Computed values

PET-OMat-S (machine-learned potential) gives BaIr2Cd [R-3m] (remark: without LO-TO splitting) an ω_max(Γ) of 214 cm⁻¹.
HSE06 hybrid DFT gives Y2PdCuAl4 [Amm2, orthorhombic] (remark: without LO-TO splitting) an ω_max(Γ) of 355 cm⁻¹.
Tersoff (force field) predicts that ordered Ge0.3Si0.7 [R3m, rhombohedral] (+1.5% (0001) biaxial strain) (remark: without LO-TO splitting) has an ω_max(Γ) of 512 cm⁻¹. In the lab, Ge0.3Si0.7 (alloy, Fd-3m) shows a highest zone-centre phonon of 499 cm⁻¹ (film, Raman).
BEEF-vdW gives Mg2Pd [I4/mmm] (on the lattice of Ti2Pd) (remark: without LO-TO splitting) an ω_max(Γ) of 332 cm⁻¹.